Formula	Space group	Functional	Remark	Magnetic moment per atom [Bohr magnetons per atom]	observed
Mg1 Sc1 Tl1	Cmmm	r2SCAN	-	0.00	-
Al1 Cu1 N3 P1	Cc	r2SCANh	-	0.00	-
P4 S14	P1	r2SCAN+D4	-	0.00	-
AlAcO3	Pm-3m	PBE	-	0.00	-
gamma-PdCl₂	-	r2SCAN+rVV10	-	0.00	-
Cr2 Fe1 S4	P3̄m1	PBE	-	0.29	Cr2 Fe1 S4 (normal spinel, Fd-3m): saturation moment per atom = 0.2686 μB (single crystal, 4.2 K, SQUID magnetometry)
cubic LaGaO₃	-	r2SCAN	-	0.00	-
Bi2 Fe4 O9	Pbam	r2SCAN+rVV10	-	0.00	-
B1 K1 S2	I4̄2d	HSEsol	-	0.00	-
Cs2AgInBr6	P-3m1	HSEsol	-	0.00	-
BaHSeI	C2/m	r2SCAN	-	0.00	-
As1 Mn1 Na1	P4/nmm	r2SCAN	-	0.00	-
F2 O1 Te1	P2₁	r2SCAN	-	0.00	-
Fe1 Nb2 O6	P1	r2SCAN+U	-	0.00	-
Fe1 Pd2 Te1	I4/mmm	r2SCAN	-	0.00	-
Cr5O8	R-3m	r2SCAN	-	0.15	-
B1 H4 Na1	F4̄3m	r2SCAN	-	0.00	-
Au2 Ba1 Se2	C2	r2SCAN+rVV10	-	0.00	-
honeycomb Na₂IrO₃	-	r2SCAN+rVV10	the magnetic order is undecided	0.00	-
Co4 Ga1 Mn2 W1	P4/mmm	r2SCAN	-	1.37	-
B4 Hg1 O7	Pmn2₁	HSE06	-	0.00	-
Bi1 La1 N2	C2/c	r2SCAN	-	0.00	-
Ir2 Sn2 Ti1	P3̄m1	r2SCAN	-	0.00	-
Cl1 Eu1 O1	R3̄m	r2SCAN+rVV10	the magnetic order is undecided	2.00	-